DFT results

r2SCAN+D4 gives (Cl2O)(Cl2)2·H2O in P21 a computed VBM–CBM gap of 2.08 eV.
r2SCAN predicts that ZrMnPt2 in Fm-3m (remark: the magnetic order is undecided) has a maximum local magnetic moment of 4.25 μB, a volume magnetization μ0M of 0.00 T, a magnitude of the spin polarization at the Fermi level of 0.0 % and an energy advantage of parallel spin alignment over the best alternative arrangement of -2 meV per magnetic atom.
r2SCAN gives Mg3Co5B2 in Pbam a total magnetic moment per atom of 0.00 Bohr magnetons per atom.
HSE06 predicts that SbAsO4 in P21/m has a computed VBM–CBM gap of 4.72 eV.
PBEsol+DMFT at 600 K, paramagnetic predicts that wurtzite CoO in P63mc has a largest unscreened (instantaneous) local moment along one axis within DMFT of 2.88 μB, a largest persistent on-site moment along one axis in the paramagnetic DMFT solution of 2.9 μB and a DMFT band gap in the paramagnetic phase of 2.5 eV.
r2SCAN+U predicts that cobalt(III) fluoride (CoF3) in Ccce has an average volume per atom of 12.6 Å3/atom. Measurements on CoF3 (R-3c) find a volume of 12.09 Å³/atom (diffraction).
PBE predicts that LuPt2Sb in P63/mmc has an average volume per atom of 20.2 Å3/atom.
r2SCAN gives Nd5GaSb3 in P63/mcm an average volume per atom of 28.5 Å3/atom.
r2SCAN+rVV10 predicts that La2CuMnO6 in P-1 has a maximum local magnetic moment of 2.56 μB, a volume magnetization μ0M of 0.00 T and an energy advantage of parallel spin alignment over the best alternative arrangement of -7 meV per magnetic atom.
PBE predicts that Ni4Rh3Pt in P-4m2 has an average volume per atom of 12.8 Å3/atom.
r2SCAN+rVV10 gives Tl2HgSe2 in C2/m a total magnetic moment per atom of 0.00 Bohr magnetons per atom.
r2SCAN gives PtBeSi in F-43m a modulus of rigidity (G) of 7 GPa and a modulus of elasticity of 20 GPa.